First-principles data

1. orthorhombic TaCu2Co3Al3 [Amm2, No. 38]: DFT (LDA) calculated band gap 0.00 eV
2. triclinic K4H4SeS3 [P1, No. 1]: DFT-r2SCAN calculated band gap 3.26 eV
3. tetragonal Ag8In(001) surface [I4/mmm, No. 139], 4.1 Å thin film: HSEsol calculated band gap 0.00 eV
4. monoclinic Sc2Te3(010) surface [C2/m, No. 12], 6.1 Å thin film: HSEsol calculated band gap 1.41 eV
5. MgCdSSe [Pmc21]: DFT-PBEsol calculated band gap 1.75 eV
6. tetragonal YSc2Sb3 [I4/mmm, No. 139]: OFR2 calculated band gap 0.00 eV
7. orthorhombic ZrTiN(100) surface [Pmmn, No. 59], 9.5 Å thin film: DFT-HSE06 calculated band gap 0.00 eV
8. Hf3NbCo2 [P4/mmm]: HSE12s calculated band gap 0.00 eV
9. orthorhombic WMoS4 [Cmm2, No. 35], two-dimensional crystal, layer count 2: BEEF-vdW calculated band gap 1.32 eV [experiment: WMoS4 (alloy, P63/mmc): band gap 2.2 eV (1 layer, 300 K, scanning tunnelling spectroscopy)]
10. monoclinic Ba2EuCu6Al3 [C2/m, No. 12]: DFT-HSE06 calculated band gap 0.00 eV
11. RuIrPd [P3m1], (11-20) surface, 6.8 Å film: DFT (LDA) calculated band gap 0.00 eV
12. monoclinic NaNiO2(010) surface [P21/c, No. 14], 7.5 Å thin film: DFT-HSE06 calculated band gap 0.00 eV
13. monoclinic ZrSnSe4 [C2/m, No. 12], two-dimensional crystal, layer number N = 1: WC calculated band gap 0.00 eV
14. orthorhombic CaNiSi2(001) surface [Cmcm, No. 63], 7.8 Å thin film: DFT-HSE06 calculated band gap 0.00 eV
15. orthorhombic Mg2YPd [Cmcm, No. 63]: DFT-r2SCAN calculated band gap 0.00 eV
16. tetragonal RbNa2SbO4(100) surface [I-42m, No. 121], 11.9 Å thin film: DFT-HSE06 calculated band gap 4.18 eV